| compound | symmetry | theory | remark | result | expt. |
|---|---|---|---|---|---|
| Al2CO | R-3m | PET-OMat-S (machine-learned potential) | - | mean atomic volume 10.2 Å³/atom | - |
| Gd2B | R-3m | PET-OMat-S (machine-learned potential) | - | mean atomic volume 26.1 Å³/atom | - |
| orthorhombic Mg2Zn3O5 | Imm2, orthorhombic | r²SCAN+rVV10 | - | hole conductivity effective mass (directional harmonic mean) 1.232 m0 | - |
| tetragonal ZnTaN2 | I4_1/amd, tetragonal | TM | - | average DOS within approximately ±0.2 eV of the Fermi level 0.225 states/eV per atom | - |
| monoclinic ZnCdSSe | Cm, monoclinic | HISS | - | calculated energy gap 2.55 eV | Cd0.5Zn0.5S0.5Se0.5 (wurtzite, P63mc): band gap 2.43 eV (film, 300 K, optical transmission) |
| Sc4AlN5 | Immm | r²SCAN | - | polycrystalline transverse sound velocity 6.233 km/s; Debye temperature (elastic) 924.6 K | - |
| cubic CaMgZnAl | F-43m, cubic | HSE | without LO-TO splitting | highest Γ-point phonon frequency 253 1/cm | - |
| trigonal TaTiMoS6 | P3m1, trigonal | LDA | doubtful: it includes the strain energy of another functional's geometry | formation energy per atom -1.16 eV per atom | - |
| orthorhombic Ag4InSn | Amm2, orthorhombic | r²SCAN+SOC | doubtful: it includes the strain energy of another functional's geometry | energy of mixing ΔE_mix (reference states: Ag2In and Ag2Sn, both in space group Cmcm) -6.978 meV per atom | - |
| tetragonal NiAg2In | I4/mmm, tetragonal | GGA-PBEsol | - | bulk modulus B0 126 GPa | - |
| trigonal NiCu3Ga2 | P-3m1, trigonal | PET-OMat-S (machine-learned potential) | - | bulk modulus B0 117 GPa | - |
| monoclinic PbBe2ZnSe4 | Pm, monoclinic | SCAN | - | calculated Eg^dir 1.458 eV | - |